{"compound": "hexagonal Nb3TiZr2", "space_group": "P-6m2", "method": "DFT (PBEsol)", "volume [Å³/atom]": 19}
{"compound": "orthorhombic C3GePb2Si2", "space_group": "Fmm2", "method": "PET-OMat-S (machine-learned potential)", "remark": "doubtful: it relaxed to a cell whose proportions differ from the given one's by over 8%", "volume [Å³/atom]": 18}
{"compound": "monoclinic AsBrZn2", "space_group": "P2", "method": "SevenNet-l3i5 (machine-learned potential)", "volume [Å³/atom]": 25}
{"compound": "trigonal Cd3Se2Te", "space_group": "P3m1", "method": "bond-order (force field)", "volume [Å³/atom]": 30}
{"compound": "trigonal EuGeN2", "space_group": "P3m1", "method": "DFT (PBEsol)", "volume [Å³/atom]": 15}
{"compound": "trigonal PbSe3Sn", "space_group": "P3m1", "method": "rev-vdW-DF2", "volume [Å³/atom]": 28}
{"compound": "hexagonal Re2Zr", "space_group": "P6_3/mmc", "method": "DFT (PBEsol)", "volume [Å³/atom]": 17}
{"compound": "ilmenite-type LiNbO3", "space_group": "R-3", "method": "MACE-MPA-0 (machine-learned potential)", "volume [Å³/atom]": 12, "measured": "volume = 11.26 Å³/atom (diffraction)"}
{"compound": "triclinic Br5Cl4Cs3Mg3", "space_group": "P-1", "method": "PBEsol+D3(BJ)", "volume [Å³/atom]": 28}
{"compound": "rhombohedral BiKO3", "space_group": "R-3", "method": "PBEsol+D3", "volume [Å³/atom]": 17}
{"compound": "hcp Hf", "space_group": "P63/mmc", "method": "DFT (PBE)", "volume [Å³/atom]": 23, "measured": "volume = 22.35 Å³/atom (diffraction)"}
{"compound": "trigonal ordered In0.5Al0.5N", "space_group": "P3m1", "method": "DFT-LDA", "volume [Å³/atom]": 13}
{"compound": "monoclinic O8TiVW2", "space_group": "Cm", "method": "PET-OMat-S (machine-learned potential)", "volume [Å³/atom]": 13}
{"compound": "tetragonal AsGaIn2P2", "space_group": "I-4m2", "method": "DFT (PBE)", "volume [Å³/atom]": 26}
{"compound": "orthorhombic AsGa3P2", "space_group": "Imm2", "method": "DFT (PBE)", "volume [Å³/atom]": 22}
{"compound": "Sc2InAl2N5", "space_group": "C2/m", "method": "DFT (PBEsol)", "volume [Å³/atom]": 10}
{"compound": "tetragonal CoIr", "space_group": "P4/mmm", "method": "PET-OMat-S (machine-learned potential)", "volume [Å³/atom]": 13}
{"compound": "hexagonal TeZr", "space_group": "P-6m2", "method": "r2SCAN meta-GGA", "volume [Å³/atom]": 24, "measured": "volume = 23.63 Å³/atom (diffraction)"}
{"compound": "cubic B12Zr", "space_group": "Fm-3m", "method": "DFT-LDA", "volume [Å³/atom]": 7, "measured": "volume = 7.81 Å³/atom (140 K, diffraction)"}
{"compound": "orthorhombic MoO5Sn", "space_group": "Pmc2_1", "method": "r2SCAN+SOC", "volume [Å³/atom]": 16}
{"compound": "cubic AlMnNiSi", "space_group": "F-43m", "method": "MACE-MPA-0 (machine-learned potential)", "volume [Å³/atom]": 11}
{"compound": "WTeS", "space_group": "C2/m", "method": "PBE+D3(BJ)", "volume [Å³/atom]": 21}
{"compound": "rhombohedral Ga2In2P3Sb", "space_group": "R3m", "method": "PET-MAD-S 1.6 (machine-learned potential)", "volume [Å³/atom]": 25}
{"compound": "rhombohedral CIn2O", "space_group": "R3m", "method": "DFT (PBE)", "volume [Å³/atom]": 17}